Simulation summary

Formula & Symmetry & System & experiment & Theory & Remark & Result \\
\hline
BaCu$_{2}$O$_{3}$ & Cmmm, no. 65 & -1% (001) biaxial strain & - & r²SCAN & - & V/N 15 Å³ per atom \\
KYS$_{2}$ & R-3m, no. 166 & - & KYS2 (R-3m): band gap = 4.01 eV (doped, band edge in photoluminescence excitation) & TASK & - & computed E$_{gap}$ 3.6 eV \\
HfCr$_{3}$N$_{2}$ & P4mm, no. 99 & - & - & PET-OMat-S (machine-learned potential) & - & lowest Γ-point phonon frequency excluding acoustic modes (imaginary reported as negative) 112.0 cm^-1 \\
CoPd4In3 & P2/m & +1.6% biaxial strain in the (001) plane, other dimensions held & - & PET-OMat-S (machine-learned potential) & - & energy difference ΔE with respect to the unstrained lattice 6.496 meV atom⁻¹; mean biaxial stress (tension positive) 3.706 GPa \\
Ba$_{4}$AgAuO$_{6}$ & Cmcm, no. 63 & at p = 15 GPa & - & r²SCAN & - & effective mass of electrons 1.04 m_0 \\
YRu$_{2}$Cd$_{3}$ & P6/mmm, no. 191 & - & - & r²SCAN & - & E$_{form}$ 0.1 eV/atom \\
CaIn2SiO6 & Cc & -3.6% biaxial strain in the (001) plane, other dimensions held & - & GGA-PBEsol & doubtful & harmonic mean of the directional hole effective masses 1.830 m_0 \\
NaLi3PtO4 & P1 & - & - & HSE & doubtful: it includes the strain energy of another functional's geometry & configurational energy relative to the ordered Cm structure containing 58% unlike pairs 71.59 meV atom⁻¹ \\
Ag3TlZrS4 & P-43m & -0.5% biaxial strain in the (001) plane & - & HSE & - & computed minimum direct energy gap 3.474 eV; harmonic mean of the directional hole effective masses 0.804 m_0; energy difference ΔE with respect to the unstrained lattice 0.319 meV atom⁻¹; mean biaxial stress (tension positive) -0.308 GPa \\
IrGa$_{4}$Al & I4/mcm, no. 140 & ε$_{biax}$ = -3.6% in the (001) plane, all other strains zero & - & r²SCAN+rVV10 & - & energy difference ΔE with respect to the unstrained lattice 34.17 meV atom⁻¹; mean biaxial stress (tension positive) -10.19 GPa \\
α-Sr$_{2}$VO$_{4}$ & - & -0.75% (001) biaxial strain & - & PBEsol+DMFT & - & maximum long-time d-shell magnetic moment in the paramagnetic phase 0.667 μB; max. d-shell μ$_{inst}$ 1.577 μB; effective mass enhancement 2.075 \\
Co$_{4}$Cu$_{3}$ & I4/mmm, no. 139 & - & - & GGA-PBEsol & - & magnetic moment 0.8 μ_B/atom \\